Calculated properties

crystal & symmetry & system & measured & functional & remark & result \\
\hline
ordered YSc$_{0.5}$Ga$_{0.5}$N$_{2}$ & R$\bar{3}$m, No. 166 & -4.5% axial strain along [1$\bar{1}$00] at fixed cross-section & - & r2SCAN & doubtful & electron effective mass 0.32 m_e \\
CoSO$_{4}$ & Cmcm, No. 63 & under an applied pressure of 1.5 GPa & - & PBE & - & longest O bond length in the first coordination shell 1.515 Å; ΔV/V$_{0}$ -2.247 % \\
ordered GaP$_{0.25}$As$_{0.5}$Sb$_{0.25}$ & R3m, No. 160 & - & - & GFN1-xTB (tight binding) & - & incompressibility 59 GPa \\
GeSiCSn & P3m1, No. 156 & under an applied pressure of 2 GPa & - & rev-vdW-DF2 & - & unit-cell parameter a 3.325 Å; c-axis length 14.99 Å; mass density 5.355 g/cm^3; average distance from each atom to its closest neighbor 2.166 Å; min. C–1NN distance 1.892 Å; longest C bond length in the first coordination shell 2.095 Å \\
WS2 & - & sheet, +3% biaxial strain in its plane & - & HSE06@PBE & - & IP 5.74 eV \\
TiNbAl$_{2}$ & Fm$\bar{3}$m, No. 225 & - & - & r2SCAN+rVV10 & - & E$_{form}$ -0.19 eV per atom \\
Sr2SeSO2 & Cc, No. 9 & (001) in-plane biaxial strain of +2% & - & PBEsol & - & longest S bond length in the first coordination shell 1.711 Å; perpendicular strain ε$_{⊥}$ along the (001) normal -1.736 % \\
B2 ScCu & - & - & - & LDA & - & density of electronic states g(E) within roughly 0.2 eV on either side of the Fermi level 0.713 states/eV per atom; Fermi-surface average of v$_{F}$ 4.629 10⁵ m/s \\
AlN & P$\bar{6}$m2, No. 187 & - & AlN (P63mc): volume = 10.43 Å³/atom (diffraction) & PBE & - & mean atomic volume 9.0 Å^3/atom \\
CdHg2Te3 & Imm2 & +1.2% biaxial strain in the (001) plane & - & PBEsol & - & strain energy E$_{s}$ 1.056 meV/atom; average in-plane stress (tensile positive) 0.441 GPa \\
ordered RbAgSi$_{0.5}$Ge$_{0.5}$O$_{3}$ & C2, No. 5 & - & - & PBEsol & - & electron effective mass 0.42 m_e \\
In$_{2}$BAs$_{3}$ & Imm2, No. 44 & - & - & PBEsol & - & density of electronic states g(E) within roughly 0.2 eV on either side of the Fermi level 0.032 states/eV per atom \\